Benchmark for RbCaH3 (Pm-3m)

Lattice constant a: calculated: HSE06 4.529 Å; r²SCAN 4.515 Å | lab: 4.547 Å (experimental value quoted from Sato et al.)
Volume: calculated: HSE03 18.6 Å³/atom; r²SCAN 18.41 Å³/atom; vdW-DF 19.3 Å³/atom; HSE06 18.58 Å³/atom; optB88-vdW 18.18 Å³/atom; PET-OMat-S+D3(BJ) (machine-learned potential) 17.94 Å³/atom; PET-MAD-S 1.6 (machine-learned potential) 18.41 Å³/atom; M06-SX 19.02 Å³/atom; PBEsol 17.87 Å³/atom; MS-PBEl 19.6 Å³/atom; r2SCAN+rVV10 18.12 Å³/atom; HSEsol 17.95 Å³/atom; LDA 17.05 Å³/atom; PBE 18.72 Å³/atom | lab: 18.80 Å³/atom (diffraction)